First-principles data

Measurements on SrO (Fm-3m) at ambient pressure find a volume of 14.99 Å³/atom (diffraction). PET-OMat-S (machine-learned potential) predicts that rock-salt SrO [Fm-3m] (at 12 GPa) has a V/N of 15.8 Å³ per atom. In the lab, unstrained Ni3Sn (P63/mmc) shows a volume of 12.89 Å³/atom (diffraction). PET-OMAD-S (machine-learned potential) predicts that hexagonal Ni3Sn (biaxially strained by -0.8% in the (0001) plane) has a V/N of 12.3 Å³ per atom. LDA gives Mg5Cu [P-62m] a V/N of 18.8 Å³ per atom. HSE06 gives ordered In0.5Ga0.5N [P2/m] a V/N of 11.0 Å³ per atom. EAM (force field) gives Co3Ni5 [P2/m] a V/N of 11.0 Å³ per atom. PBEsol predicts that ordered Mg0.75Zn0.25O [Pm-3m] (under 5 GPa pressure) has a V/N of 9.2 Å³ per atom. HSE06+D3(BJ) predicts that ordered W0.75Mo0.25S1.25Se0.75 [P3m1] (+1.6% [11-20] uniaxial strain) has a V/N of 17.7 Å³ per atom. B3PW91 predicts that Sr2PtH4 [I4/mmm] has a V/N of 14.9 Å³ per atom. r2SCAN+D4 gives ordered Sr0.5Ca0.5O [P4/mmm] a V/N of 15.5 Å³ per atom. Experimentally, LiNbO3 (R3c) has a volume of 10.62 Å³/atom (diffraction). PET-OMat-S (machine-learned potential) gives ferroelectric lithium metaniobate a V/N of 11.1 Å³ per atom. PET-OMat-S (machine-learned potential) predicts that MgRh2In [P4/mmm] has a V/N of 16.1 Å³ per atom. PBEsol gives ordered Rb0.5K0.5NaSe [P4mm] a V/N of 29.5 Å³ per atom. PBEsol predicts that ordered Hg0.25Zn0.5Cd0.25S0.25Se0.75 [Cm] has a V/N of 24.3 Å³ per atom. r2SCAN predicts that NbW4Mo [P3m1] has a V/N of 16.1 Å³ per atom. r2SCAN+SOC predicts that La2Lu4CuAg [I4mm] has a V/N of 27.5 Å³ per atom. PET-OMat-S (machine-learned potential) gives NbIn3 [I4/mmm] a V/N of 21.4 Å³ per atom. optB88-vdW gives NaLiAg2Sr2S4 [Cm] a V/N of 22.8 Å³ per atom. In experiments on TaGaCo2 (Fm-3m), the volume is 12.99 Å³/atom (diffraction). PBEsol predicts that TaGaCo2 [I4/mmm] has a V/N of 12.7 Å³ per atom. PET-OMat-S (machine-learned potential) predicts that Sc4In2AsTe [Cmmm] has a V/N of 24.4 Å³ per atom. PBE0 predicts that Na2AgCl3 [Immm] (+2% biaxial strain in the (001) plane) has a V/N of 22.8 Å³ per atom. LDA predicts that BaAl4 [I4/mmm] has a V/N of 22.4 Å³ per atom. PET-OMat-S+D3(BJ) (machine-learned potential) predicts that calcium metavanadate [C2/m] has a V/N of 14.0 Å³ per atom. r2SCAN gives MnReAl10 [Imm2] a V/N of 14.4 Å³ per atom. PET-MAD-S 1.6 (machine-learned potential) gives TaWGeSi3 [P4mm] (biaxially strained by +1.6% in the (100) plane) a V/N of 14.6 Å³ per atom.